Crystal & Symmetry & System & Method & Remark & Result & experimental value \\
\hline
Cr$_{3}$Sb$_{5}$O$_{16}$ & C2/c & - & r2SCAN+U & - & bulk modulus 189 GPa & - \\
VNiPt$_{2}$ & I4/mmm & - & r2SCAN meta-GGA & - & density 15.37 g/cm³; energy above competing phases -33 meV/atom; cohesive energy 5.67 eV/atom; states at Fermi level 0.79 per eV per atom & - \\
Pt$_{2}$NiGa & Pmmn & - & r2SCAN meta-GGA & - & net moment 0.0 μB/atom & - \\
Hg4CdSe5 & I-4m2 & (116) surface & r2SCAN+rVV10 & - & surface energy 0.4 J/m2 & - \\
perovskite lanthanum yttrium oxide (100) surface & - & - & r2SCAN meta-GGA & - & ionization energy 5.4 eV & - \\
Li2Ta5Ru3Ir3Al2Sn3 & C2 & (42-1) surface & r2SCAN meta-GGA & may be polar & surface energy 2.2 J/m2 & - \\
CoGe$_{2}$O$_{6}$ & P4$_{2}$/mnm & - & r2SCAN+U & - & energy of formation -1.6 eV/atom & - \\
TiNbB$_{4}$ & P6/mmm & - & r2SCAN meta-GGA & - & density 5.75 g/cm³; energy above competing phases -4 meV/atom; cohesive energy 6.91 eV/atom; states at Fermi level 0.23 per eV per atom & - \\
W$_{3}$TeS$_{5}$ & P$\bar{6}$2m & start: r²SCAN & G0W0@r2SCAN & - & least direct gap by G0W0 from r2SCAN 1.23 eV; excess of the least direct gap over the band gap by G0W0 from r2SCAN 0.00 eV & - \\
Na3AuGa4Si8O24 & P2 & - & the study of doping limits (r2SCAN, against HSE06's band edges) & - & p-type doping limit above the valence-band top 0.17 eV; n-type doping limit below the conduction-band bottom 4.71 eV & - \\
gallium telluride (GaTe) & P$\bar{3}$m1 & - & r2SCAN+rVV10 & - & bulk modulus 26 GPa & GaTe (C2/m): bulk modulus 36.1 GPa (high-pressure diffraction) \\
Co$_{16}$MoO$_{4}$(TeO$_{6}$)$_{4}$(TeO$_{3}$)$_{3}$ & P1 & - & r2SCAN+U+rVV10 & - & largest atomic moment 2.62 μB; magnetisation 0.19 T; lead of parallel spins over the best other order -10 meV per magnetic atom & - \\
Hf$_{4}$CuAu$_{3}$ & Pmm2 & - & DFT (PBEsol) & - & volume 18 Å³/atom & - \\
BiAuO2 & Cmcm & - & r2SCANh & - & calculated least direct gap 1.20 eV; density 10.16 g/cm³ & - \\
Mn$_{12}$BP$_{23}$ & P1 & - & r2SCAN meta-GGA & the magnetic order is undecided & net moment 0.1 μB/atom & - \\
Ni$_{24}$Ru$_{3}$OsZn$_{4}$ & P4/mmm & - & r2SCAN meta-GGA & - & energy of formation 0.0 eV/atom & - \\
Mn5Co3B32 & P2/m & - & r2SCAN meta-GGA & the magnetic order is undecided & net moment 0.1 μB/atom & - \\
Pd$_{2}$ThS$_{4}$ & I4$_{1}$/a & - & r2SCAN+rVV10 & - & density 6.80 g/cm³; energy above competing phases 26 meV/atom; cohesive energy 5.15 eV/atom & - \\
CeThO$_{4}$ & P$\bar{3}$m1 & - & HSE06 hybrid DFT & - & calculated band gap 3.1 eV & - \\
BaZrN2 & P4/nmm & - & r2SCAN+rVV10 & - & density 5.88 g/cm³; energy above competing phases -135 meV/atom; cohesive energy 6.03 eV/atom & - \\
Zr3O3N2 & P-1 & (112) surface & r2SCAN meta-GGA & - & surface energy 1.1 J/m2 & - \\
InSb$_{3}$O$_{6}$ & P$\bar{1}$ & - & HSE06 hybrid DFT & - & calculated band gap 3.4 eV & - \\
Y$_{5}$NiBi$_{2}$ & Pnma & - & DFT (PBEsol) & - & volume 27 Å³/atom & - \\
Cd$_{3}$In$_{3}$As$_{2}$PSe$_{3}$ & P3m1 & - & r2SCAN meta-GGA & - & shear modulus 23 GPa; Young's modulus 60 GPa & - \\
niobium (Nb) & - & - & r2SCAN meta-GGA & - & volume 18 Å³/atom & volume 18.07 Å³/atom (diffraction) \\
AgCuZnSiS$_{4}$ (100) surface & Pna2$_{1}$ & - & r2SCAN meta-GGA & - & ionization energy 5.7 eV & - \\
Sc$_{2}$Mg$_{2}$Zr$_{4}$Nb$_{2}$Al$_{9}$ & P$\bar{6}$m2 & - & r2SCAN meta-GGA & - & volume 18 Å³/atom & - \\
BaBiSbTe & R3m & - & r2SCAN+rVV10 & - & volume 37 Å³/atom & - \\
CaLaAl$_{2}$Si$_{2}$ & P$\bar{6}$m2 & - & r2SCAN meta-GGA & - & bulk modulus 67 GPa & - \\
RbIrGa$_{4}$Ge$_{2}$ (001) surface & P4/mmm & - & r2SCAN meta-GGA & - & work function 2.1 eV & - \\
NbCoNi$_{14}$Cu$_{14}$H$_{16}$ & P4 & - & r2SCAN meta-GGA & - & largest atomic moment 1.56 μB; magnetisation 0.00 T; size of the spin polarisation at Fermi level 0.00 %; lead of parallel spins over the best other order -5 meV per magnetic atom & - \\
Cu$_{5}$AlS$_{4}$ & I$\bar{4}$ & - & r2SCAN meta-GGA & - & electronic permittivity by r2SCAN 6.21 & - \\